DFT results

Task: estimate the SevenNet-l3i5 (machine-learned potential) result for the (100) facet of orthorhombic AgCuF3 (silver copper fluoride) (space group Pnma, orthorhombic) (11.1 Å film).
Answer: surface energy σ 0.16 J/m²

Q: What does vdW-DF-C09 give for the (001) facet of orthorhombic intermetallic Mn6FeCo5 (space group Immm, orthorhombic) (11.9 Å film) (remark: doubtful: it includes the strain energy of another functional's geometry)?
A: The surface energy σ is 3.16 J/m².

Task: estimate the hybrid DFT (HSE06) result for the (100) facet of tetragonal CaAgAsO4 (space group I-4, tetragonal) (13.9 Å film).
Answer: E_vac − E_VBM 6.86 eV

Task: estimate the DFT (r2SCAN) result for Pt2AuZn6 (space group C2/m).
Answer: average volume per atom 14.4 Å³/atom

Task: estimate the evGW0@r2SCAN result for triclinic MgGaAlSe2Te2 (space group P1, triclinic).
Answer: computed widest gap in the density of states around EF 3.228 eV and computed energy gap between occupied and unoccupied states 3.228 eV

Task: estimate the N12 result for a thin (11-20)-oriented layer of Y2CF2 (about 7 Å thick (on the ordered crystal's own axes), with Lu for the outermost Y).
Answer: CBM depth below vacuum 1.82 eV

Q: What does DFT (r2SCAN) give for Ta replacing Fe (Ta_{Fe}) in tetragonal intermetallic FePt3 (space group P4/mmm, tetragonal) (1 in 8)?
A: The D(E) averaged from about 0.4 eV below to about 0.4 eV above EF is 0.685 states/eV per atom, the spin polarization near the Fermi level is -2.88 %, the total spin moment per cell is 5.206 μ_B and the highest spin magnetic moment among all atomic sites is 3.548 μ_B.

Q: What does HISS+SOC give for the (10-10) facet of trigonal KRhSe2 (potassium rhodium selenide) (space group P-3m1, trigonal) (6.6 Å film)?
A: The computed bandgap energy is 1.27 eV.

Q: What does DFT (PBEsol) give for Sn substituting for Se (next to 2 Cu and 2 Ge) in orthorhombic Cu2GeSe3 (space group Imm2) (1 in 15) (remark: doubtful: it relaxed to a cell whose proportions differ from the given one's by over 8%)?
A: The D(E) averaged from about 0.4 eV below to about 0.4 eV above EF is 0.243 states/eV per atom.

Q: What does LC-ωPBE give for a neutral F-site vacancy (V_{F}) (site 3 of 3) in monoclinic SrCuNiF6 (strontium copper nickel fluoride) (space group C2, monoclinic) (27-atom cell) (remark: doubtful)?
A: The computed widest gap in the density of states around EF is 5.047 eV.

Q: What does DFT-LDA give for Te substituting for Sb (site 3 of 3) in Ga3PSb2 (space group Pmm2) (1 in 8)?
A: The computed energy gap between occupied and unoccupied states is 0.000 eV.

Q: What does DFT (r2SCAN) give for S substituting for Br (4-fold site) in RbCu2Br3 (space group Cmcm) (1 in 12)?
A: The energy of substitution is 0.37 eV.

Task: estimate the N12 result for Co substituting for Al in delafossite CuAlO2 (space group R-3m) (1 in 16) (remark: doubtful: it includes the strain energy of another functional's geometry).
Answer: energy of substitution 4.67 eV

Q: What does hybrid DFT (HSE06) give for KRbAl2As2O (space group P-1) (remark: doubtful)?
A: The hole eff. mass (directional harmonic avg.) is 0.458 m₀.

Q: What does DFT (r2SCAN) give for Si replacing B (Si_{B}) in monoclinic BaBOF3 (space group P2_1/c, monoclinic) (1 in 8) (remark: doubtful: the cell isn't fully relaxed)?
A: The computed widest gap in the density of states around EF is 3.529 eV and the computed energy gap between occupied and unoccupied states is 2.103 eV.

Q: What does DFT (PBEsol) give for tetragonal intermetallic RhCo (space group P4mm, tetragonal) (remark: without LO-TO splitting)?
A: The maximum zone-center phonon frequency (no LO-TO splitting) is 273 1/cm.

Task: estimate the DFT (r2SCAN) result for the (001) facet of orthorhombic intermetallic Ru2Ni (space group Cmcm, orthorhombic) (4.2 Å film).
Answer: average nearest-neighbor distance ⟨dNN⟩ 2.504 Å, extent of the slab's atomic coordinates along the surface normal 2.080 Å and shortest interatomic distance 2.501 Å

Q: What does DFT (r2SCAN) give for Cu replacing Al (Cu_{Al}) (site 2 of 2) in grossite CaAl4O7 (1 in 16)?
A: The computed widest gap in the density of states around EF is 3.332 eV and the computed energy gap between occupied and unoccupied states is 0.830 eV.

Task: estimate the DFT (PBEsol) result for the (100) surface of RhAg2Zn5 (space group I4/mmm) (5.9 Å film).
Answer: surface energy σ 1.33 J/m²

Task: estimate the DFT (PBEsol) result for the (110) surface of TaWSi4 (space group P4/mmm) (4.6 Å film).
Answer: work function 4.51 eV

Task: estimate the DFT (r2SCAN) result for NiPd3Si4 (space group I4mm).
Answer: average volume per atom 13.5 Å³/atom

Q: What does DFT (r2SCAN) give for YbCu2 (space group I41/amd) (remark: 4f levels left out)?
A: The computed bandgap energy is 0.00 eV.

Q: What does DFT-LDA give for Ag replacing Cu (Ag_{Cu}) in tetragonal intermetallic Pd2Cu (space group I4/mmm, tetragonal) (1 in 9) (remark: doubtful)?
A: The D(E) averaged from about 0.4 eV below to about 0.4 eV above EF is 1.165 states/eV per atom.

Task: estimate the rVV10 result for a neutral Te-site vacancy (V_{Te}) (site 1 of 2) in rhombohedral In3GaTe2Se2 (space group R3m, rhombohedral) (32-atom cell, from the pure elements).
Answer: E_form 1.62 eV

Task: estimate the hybrid DFT (HSE06) result for the (100) facet of tetragonal FeGe2 (iron germanide) (space group I4/mcm, tetragonal) (11.6 Å film).
Answer: net spin moment 0.71 μ_B/atom

Task: estimate the DFT (r2SCAN) result for a thin (11-20)-oriented layer of Mg2PbS3 (magnesium lead sulfide) (about 8 Å thick (on the ordered crystal's own axes)).
Answer: CBM depth below vacuum 3.07 eV

Q: What does DFT (PBEsol) give for monoclinic VOF2 (space group Cc, monoclinic)?
A: The highest spin magnetic moment among all atomic sites is 0.772 μ_B.

Q: What does rev-vdW-DF2 give for Si substituting for N in In4NAs3 (space group P-4m2) (1 in 4) (remark: doubtful: it includes the strain energy of another functional's geometry)?
A: The energy of substitution is -0.03 eV.

Q: What does TASK give for tetragonal LiO (lithium oxide) (space group P4_2/mnm, tetragonal)?
A: The computed widest gap in the density of states around EF is 4.630 eV and the computed energy gap between occupied and unoccupied states is 4.630 eV.
Measurements on LiO (P63/mmc) find an optical gap of 3.0 eV (powder, 295 K, UV/Vis diffuse reflectance).

Task: estimate the DFT (r2SCAN) result for the (100) surface of GaAl4PAs4 (space group Imm2) (8.0 Å film).
Answer: E_vac − E_VBM 5.65 eV

Task: estimate the r2SCAN+SOC result for Cd replacing Mg (Cd_{Mg}) in monoclinic intermetallic MgAu5Ag2 (space group C2/m, monoclinic) (1 in 4).
Answer: D(E) averaged from about 0.4 eV below to about 0.4 eV above EF 0.278 states/eV per atom

Task: estimate the DFT (PBEsol) result for a neutral Mo-on-Pt antisite in MoCr4Pt (space group F-43m) (24-atom cell, from the pure elements).
Answer: E_form 0.62 eV